Computed values

Formula & Symmetry & System & experiment & Method & Remark & Result \\
\hline
V2W2O11 & R-3m & on the lattice of Ta2W2O11 & - & HSE06+D3 & - & nearest-neighbor distance averaged over all atoms 1.790 Å; average distance from the V site to its 6 nearest neighbors 1.890 Å \\
MgTi2C & P63/mmc & - & - & DFT (r2SCAN) & - & formation energy -0.57 eV atom⁻¹ \\
Hg₃ZnS₄ & I-42m & - & - & revM06 & - & mean atomic volume 24.5 A^3/atom \\
RbLiSnCl6 & P312 & +1.6% biaxial strain in the (0001) plane & - & hybrid DFT (HSE06) & - & out-of-plane strain normal to (0001) -1.538 % \\
Al4PAs2Sb & I-42m & - & - & DFT (r2SCAN) & - & lowest zone-center optical phonon frequency (negative if imaginary) 97.66 cm⁻¹; κl,avg (300 K) 41.00 W/m-K; lattice thermal conductivity perpendicular to the c axis at 300 K 41.74 W/m-K; κL along the c axis at 300 K 39.52 W/m-K; average κL at 300 K (isotopically pure) 41.63 W/m-K \\
VCr₂Co₆Al₃ & Immm & - & - & PET-OMat-S (machine-learned potential) & - & B0 194 GPa \\
Al₄PAsSb₂ & R3m & - & - & optB88-vdW & - & mean atomic volume 26.0 A^3/atom \\
AgHg₂GaTe₄ & I-42m & - & - & DFT-PBEsol & without LO-TO splitting & highest Γ-point phonon frequency 192 cm⁻¹ \\
Li2PbGeSe2S2 & Fmm2 & - & - & AM05 & - & formation energy -0.74 eV atom⁻¹ \\
AcHgO₆I & P312 & - & - & DFT (r2SCAN) & without LO-TO splitting & highest Γ-point phonon frequency 708 cm⁻¹ \\
NiAuTe & F-43m & - & - & hybrid DFT (HSE06) & - & formation energy -0.02 eV atom⁻¹ \\
HfAuCu₄ & F-43m & biaxial ε∥ = -1%, (001) plane & - & DFT (r2SCAN) & - & mean atomic volume 13.5 A^3/atom \\
Mg₃HgSe₂Te₂ & P3m1 & in the Cd₃HgSe₂Te₂ lattice & - & PET-OMat-S (machine-learned potential) & without LO-TO splitting & highest Γ-point phonon frequency 264 cm⁻¹ \\
tin disulfide & Pnnm & - & - & DFT (r2SCAN) & - & mean atomic volume 26.3 A^3/atom \\
PbBrI & P2₁/m & - & - & rVV10 & - & lowest zone-center optical phonon frequency (negative if imaginary) 16.40 cm⁻¹ \\
Ac₄AsPH₄Br₂ & C2/m & - & - & r2SCAN+D3(BJ)-ATM & doubtful: it includes the strain energy of another functional's geometry & formation energy -1.50 eV atom⁻¹ \\
Ga₂SbSe₄ & I4/m & - & - & PET-OMAD-S (machine-learned potential) & - & mean atomic volume 25.1 A^3/atom \\
In₂Ga₄NP₄As & P1 & biaxial ε∥ = +0.5%, (100) plane & - & DFT-PBEsol & without LO-TO splitting & highest Γ-point phonon frequency 531 cm⁻¹ \\
Zr₃As₄ & I-43d & - & - & mBEEF & - & formation energy -1.01 eV atom⁻¹ \\
CuBiOTe & P4/nmm & under uniaxial strain of -1.5% in the [100] direction & - & PET-MAD-S 1.6 (machine-learned potential) & - & lowest zone-center optical phonon frequency (negative if imaginary) 40.07 cm⁻¹ \\
Ba2SnS4 & Ama2 & - & - & PBEsol+D3 & - & calculated Eg 2.42 eV \\
tetragonal rutile vanadium dioxide & - & under 10 GPa pressure & - & DFT-PBEsol & - & total magnetic moment per atom 0.32 μ_B/atom \\
Ga2C & P-3m1 & on the lattice of Al2C & - & hybrid DFT (HSE06) & - & calculated Eg 0.00 eV \\
zincblende magnesium telluride & - & under uniaxial strain of -1.2% in the [001] direction & unstrained MgTe (P63mc): volume 32.42 Å³/atom (diffraction) & PET-OMat-S+D3(BJ) (machine-learned potential) & - & mean atomic volume 33.0 A^3/atom \\
Cu3AsS4 & I-42m & +3% uniaxial strain along [100], other dimensions held & unstrained Cu3AsS4 (I-42m): band gap 1.2 eV & HSE03 & doubtful & calculated lowest direct bandgap 0.936 eV \\
MoSi2-type Ti₂Zn & I4/mmm & - & - & hybrid DFT (HSE06) & - & mean atomic volume 16.2 A^3/atom \\
Cd2SnPbGe2P2As2 & P1 & - & - & hybrid DFT (HSE06) & - & mean atomic volume 24.5 A^3/atom \\
Rb₂BaThS₄ & P2/m & - & - & TASK & - & calculated lowest direct bandgap 3.766 eV \\
Mg₄Mn₄Si₃Ge & I4mm & under uniaxial strain of +1.5% in the [110] direction & - & rev-vdW-DF2 & not the ground state & calculated Eg 0.00 eV \\
NbIrNiZn & I-4m2 & - & - & DFT (LDA) & - & calculated Eg 0.00 eV \\
Ir₂InPb & P4/mmm & - & - & MS-PBEl & - & DOS near EF (about ±0.2 eV) 0.347 states/eV per atom; average electron speed at the Fermi level 7.527 10⁵ m/s \\
In₂GeTe & I-42d & biaxial ε∥ = -0.8%, (001) plane & - & DFT (r2SCAN) & - & a-axis length 6.343 Å; c 12.92 Å; crystal density 5.491 g cm⁻³; nearest-neighbor distance averaged over all atoms 2.693 Å; shortest In–neighbor distance in the first coordination shell 2.612 Å; longest In bond length in the first coordination shell 2.935 Å \\